First-principles data

HfCaTeO6 (P312) by r2SCAN => ρ_calc 6.00 g cm⁻³, formation energy ΔEcp relative to the most competing phases 32 meV per atom, energy of cohesion 5.63 eV atom⁻¹
Cs2Pd2Au (R-3m) by r2SCAN => volume 42 Å^3/atom
MgRuO4 (P2/c), interstitial Na by r2SCAN (remark: with one Mg atom pushed out of its site, may include the filling of a band) => binding energy Eb of one inserted Na atom 1.78 eV, single-Na insertion potential 1.78 V
Bi2Se2S(0001) (R-3m), against: InP by r2SCAN+rVV10 => ionisation potential from a semi-local functional 5.59 eV, electron affinity Eea calculated with a semilocal XC functional 5.15 eV
AuNb6Ta(312) (Pm-3) by r2SCAN => specific surface energy 2.5 J m-2
Al4Ag8Pr(110) (I4/mmm) by r2SCAN => specific surface energy 1.2 J m-2
Sn2Zn2SbAs3 (C2) by derived from HSE06, and from the study of doping limits (r2SCAN+rVV10, against HSE06's band edges) => energy span from the hole-doping limit to the electron-doping limit 1.04 eV
neodymium oxyselenide (P-3m1) by HSE06 (remark: 4f levels left out) => calculated min. direct gap 3.64 eV
Bi15Ba8SbO48 (P312) by HSE06 => calculated fundamental gap including spin–orbit effects 2.86 eV
Ti3Cd3O (Fd-3m), (111) surface by PBEsol => specific surface energy 1.0 J m-2
P4S5 (P21/m) by HSE06 => calculated Eg 3.2 eV
M'-erbium tantalate by r2SCAN => volume 12 Å^3/atom; vs lab value: volume = 12.17 Å³/atom (diffraction)
CsCd4As3 (P4/mmm) by r2SCAN => formation energy per atom -0.4 eV atom⁻¹
PdNi2 (Immm) by r2SCAN => formation energy per atom 0.0 eV atom⁻¹
CsBaFe4As4 (Cmmm) by r2SCAN => formation energy per atom -0.5 eV atom⁻¹
W3TaB4(111) (Pmm2) by r2SCAN (remark: on the TaWB2 side of (111), with the saddle 0.30 eV below the gas) => activation barrier Ea for dissociative adsorption of H2O(g) calculated with the r2SCAN functional 0.00 eV
Al2PbTe4 (P4/nbm) by HSEsol => calculated min. direct gap 1.82 eV, ρ_calc 5.91 g cm⁻³, formation energy ΔEcp relative to the most competing phases 5 meV per atom
ScTi2N2 (R-3m), (01-15) surface by r2SCAN (remark: on (01−15), with the saddle 0.61 eV below the gas) => activation barrier Ea for dissociative adsorption of NH3(g) calculated with the r2SCAN functional 0.00 eV
Sn2BaS5(102) (Pccn) by r2SCAN => specific surface energy 0.3 J m-2
Sc10Pb4C3 (I4/mmm) by r2SCAN => ρ_calc 6.43 g cm⁻³, formation energy ΔEcp relative to the most competing phases 0 meV per atom, energy of cohesion 5.17 eV atom⁻¹, electronic density of states at the Fermi level N(EF) 0.42 per eV per atom
TlLaP2S6 (P21/c) by HSE06 => formation energy per atom -1.0 eV atom⁻¹
Zn3MgSe4(102) (I-42m) by the study of adsorption in HSE06 (starting from r2SCAN's structures) => HSE06 ΔE_ads(H) 1.93 eV
In6Se3S2 (R-3m) by r2SCAN+rVV10 => formation energy per atom -0.5 eV atom⁻¹
TbNaSe2 (I41/amd) by rev-vdW-DF2 => ρ_calc 5.64 g cm⁻³, formation energy ΔEcp relative to the most competing phases 32 meV per atom